TmCo3B2 (P6/mmm): theory against experiment

Volume: calculated: GGA-PBE 10.69 Å³/atom; r²SCAN 10.49 Å³/atom | expt.: 10.85 Å³/atom (diffraction)